According to PBE+D3(BJ), AsSbSe3 (space group Pnma) has a crystallographic density Dx of 5.783 g/cm3, a nearest-neighbor distance averaged over all atoms of 2.574 Å, a lattice constant a of 12.15 Å, a cell length b of 3.845 Å, a lattice parameter c of 10.66 Å and an average As-site bond length (6 nearest neighbors) of 2.762 Å.
According to GGA-PBEsol, Y2CuO4 (space group I4/mmm) has a crystallographic density Dx of 5.998 g/cm3, a nearest-neighbor distance averaged over all atoms of 2.092 Å, a lattice constant a of 3.826 Å, a lattice parameter c of 11.55 Å and an average Y-site bond length (4 nearest neighbors) of 2.226 Å. When it is measured, a = 3.86, c = 11.72 Å (powder, X-ray diffraction).
At the GGA-PBEsol level, cubic Laves phase SrIr₂ (+2% biaxial strain in the (001) plane) shows a crystallographic density Dx of 13.77 g/cm3, a nearest-neighbor distance averaged over all atoms of 2.844 Å, a minimum distance from Sr to its nearest neighbors of 3.127 Å, a distance from strontium to the furthest atom in its first coordination sphere of 3.333 Å and a lattice strain perpendicular to the (001) planes of -2.148 %.
At the GGA-PBE level, Ba₂NbSnO₆ (space group P4/mmm, No. 123) shows a crystallographic density Dx of 6.255 g/cm3, a nearest-neighbor distance averaged over all atoms of 2.221 Å, a lattice constant a of 6.069 Å, a lattice parameter c of 4.196 Å and an average Nb-site bond length (6 nearest neighbors) of 2.020 Å.